Calculated properties

According to GGA-PBEsol, MgCd2Zn2Se5 (I-4m2) has a Debye temperature derived from elastic moduli of 221.0 K.
At the PET-OMat-S+D3(BJ) (machine-learned potential) level, chalcopyrite ZnSnP$_{2}$ (+1% biaxial strain in the (001) plane) shows a strain-induced change in total energy of 1.391 meV/atom and an avg. in-plane stress (+ = tension) of 0.992 GPa.
According to LAK, CaCdYZn (P4mm) (remark: doubtful: it includes the strain energy of another functional's geometry) has a ΔH$_{f}$ of -0.31 eV/atom.
At the r²SCAN level, Pb2SiS4 (P21/m) shows a calculated E$_{g}$ (direct) of 2.184 eV.
In the lab, NaO4Cl (Cmcm) shows a volume of 13.58 Å³/atom (diffraction). According to r²SCAN, NaO4Cl (I-42m) has a mean atomic volume of 12.8 A^3/atom.
In experiments on MgSiO3 (R-3), the volume is 8.75 Å³/atom (diffraction). At the r²SCAN level, akimotoite (MgSiO$_{3}$) shows a mean atomic volume of 8.7 A^3/atom.
At the HSE level, HfPtO$_{4}$ (I4$_{1}$md) (on the lattice of GePtO4) shows a calculated E$_{g}$ (direct) of 3.437 eV.
According to GGA-PBEsol, KNaIn2I3Br (Pm) has a mean atomic volume of 37.8 A^3/atom.